Calculated properties

Formula & Space group & Case & Theory & Remark & Result & experiment \\
\hline
Hf$_{2}$VMo$_{2}$ & #166 & - & DFT-PBEsol & - & volume 16.8 A^3/atom & - \\
Ga$_{3}$N$_{2}$Sb & #8 & - & r2SCAN+SOC & doubtful & DOS within ~0.4 eV of E$_{F}$ 0.143 states/eV per atom & - \\
CaZn$_{3}$SeTe$_{3}$ & #160 & ε$_{biax}$ = +0.8% in the (0001) plane & DFT-r2SCAN & - & volume 30.6 A^3/atom & - \\
BaGa$_{2}$O$_{4}$ (barium gallate) & #5 & - & DFT-PBEsol & - & volume 15.6 A^3/atom & - \\
Hg2AlBiO6 & R3 & - & MACE-MPA-0 (machine-learned potential) & - & lowest ω$_{opt}$(Γ) (< 0 if imaginary) 60.04 cm-1 & - \\
ZrFe$_{3}$Co$_{2}$ & #44 & - & MS1 & - & volume 13.0 A^3/atom & - \\
Hf$_{3}$Si$_{4}$C$_{7}$ & #160 & lattice fixed to that of Ti$_{3}$Si$_{4}$C$_{7}$ & r2SCAN+rVV10+SOC & - & calculated direct band gap 1.040 eV & - \\
inverse Heusler Co$_{2}$NiGa & - & - & DFT-PBEsol & doubtful: the cell is unstable against strain in DFT & elastic tensor component C$_{11}$ 162.2 GPa; elastic tensor component C$_{12}$ 226.4 GPa; elastic tensor component C$_{44}$ 123.7 GPa & - \\
LaTi$_{2}$CoIr & #63 & - & vdW-DF-cx & - & DOS within ~0.4 eV of E$_{F}$ 0.904 states/eV per atom & - \\
MgPb4S5 & Immm & - & DFT (LDA) & doubtful: it includes the strain energy of another functional's geometry & formation enthalpy -0.76 eV per atom & - \\
ordered Sn$_{0.75}$Ge$_{0.25}$S$_{2}$ & #1 & - & DFT-HSE06 & - & volume 29.1 A^3/atom & - \\
PdCu & #123 & lattice fixed to that of AuCu & DFT-HSE06 & - & DOS within ~0.2 eV of E$_{F}$ 0.331 states/eV per atom; Fermi velocity averaged over the Fermi surface 8.992 10⁵ m/s & - \\
TiTaW2Mo4 & P4/mmm & - & DFT (LDA) & - & DOS within ~0.2 eV of E$_{F}$ 0.570 states/eV per atom & - \\
Cu$_{2}$CdSiS$_{2}$Te$_{2}$ & #5 & - & DFT-PBEsol & - & m$_{e}$* 0.11 m₀ & - \\
Ga3AlN3As & P3m1 & +1.2% shear strain between [1-100] and [11-20] & PET-OMat-S (machine-learned potential) & - & lowest ω$_{opt}$(Γ) (< 0 if imaginary) 66.45 cm-1 & - \\
α-tungsten hexachloride & - & P = 2 GPa & revM11 & - & calculated energy band gap 7.42 eV & - \\
NbReS$_{3}$Se & #156 & - & SCAN+rVV10 & doubtful: the cell isn't fully relaxed & net magnetic moment μ 0.03 Bohr magnetons per atom & - \\
Ti$_{3}$Ag & #223 & ε$_{biax}$ = -1% in the (001) plane & PET-OMat-S (machine-learned potential) & - & volume 16.7 A^3/atom & unstrained Ti3Ag (P4/mmm): volume = 17.31 Å³/atom (diffraction) \\
BaCo$_{2}$GeP & #107 & - & DFT-r2SCAN & - & crystallographic density D$_{x}$ 6.412 g/cm^3; average nearest-neighbour interatomic distance 2.433 Å; a 3.784 Å; lattice parameter c 12.98 Å; mean bond length between the Ba site and its 12 nearest neighbours 3.437 Å & - \\
Al$_{4}$CO$_{4}$ (aluminum tetraoxycarbide) & #36 & ε$_{biax}$ = +1% in the (001) plane & PET-OMAD-S+D3(BJ) (machine-learned potential) & - & volume 12.4 A^3/atom & unstrained Al4CO4 (Cmc21): volume = 12.46 Å³/atom (diffraction) \\
L12 TiPd$_{3}$ & - & - & r2SCAN+rVV10 & - & volume 14.6 A^3/atom & volume = 13.94 Å³/atom (diffraction) \\
Co$_{3}$NiCu$_{2}$In$_{2}$ & #69 & - & DFT-PBEsol & - & calculated energy band gap 0.00 eV & - \\
Ca$_{2}$HgF$_{6}$ & #71 & +2.4% biaxial (001) strain at constant perpendicular cell length & DFT (LDA) & - & elastic strain energy 10.77 meV per atom; mean biaxial stress (tension positive) 5.227 GPa & - \\
ordered Sn$_{0.5}$Ge$_{0.5}$Te$_{2}$ & #112 & - & DFT-r2SCAN & doubtful: it relaxed to a cell whose proportions differ from the given one's by over 8% & elastic tensor component C$_{44}$ 15.87 GPa; max. Γ phonon freq. (computed cell) 248.3 cm-1; Poisson's ratio (Voigt–Reuss–Hill average) 0.309; longitudinal acoustic velocity (polycrystalline average) 2.286 km s⁻¹; isotropic aggregate V$_{S}$ 1.202 km s⁻¹; elastic Debye temperature θ$_{D}$ 119.6 K & - \\